| Crystal | Symmetry | System | measured | Method | V/N [Å3/atom] |
|---|---|---|---|---|---|
| α-Al | - | at p = 5 GPa | Al (Fm-3m) at ambient pressure: volume 16.41 Å³/atom (diffraction) | DFT (PBE) | 16 |
| ZnHgS2 | No. 160 | - | - | DFT-LDA | 21 |
| Pt5Ca | No. 191 | - | - | DFT (PBE) | 19 |
| W3Nb | No. 221 | - | - | DFT (PBE) | 17 |
| tetragonal SnP | - | - | - | r2SCAN meta-GGA | 22 |
| zinc-blende BP | - | - | volume 11.77 Å³/atom (diffraction) | DFT-LDA | 11 |
| NiRu2Ga3 | P-3m1 | - | - | DFT (PBEsol) | 13 |
| NaNbS2 | P63/mmc | -1.5% uniaxial strain along [0001] | unstrained NaNbS2 (P63/mmc): volume 17.81 Å³/atom (diffraction) | PET-OMat-S+D3(BJ) (machine-learned potential) | 17 |
| VTaN | No. 129 | - | - | DFT (PBEsol) | 11 |
| AgAl | No. 156 | - | AgAl (R-3m): volume 17.18 Å³/atom (diffraction) | MACE-MPA-0 (machine-learned potential) | 17 |
| rock-salt TiN | No. 225 | at p = 2.5 GPa | TiN (Fm-3m) at ambient pressure: volume 9.49 Å³/atom (diffraction) | r2SCAN meta-GGA | 9 |
| SnSi3 | No. 156 | +2% biaxial strain parallel to (0001) | - | GFN1-xTB (tight binding) | 25 |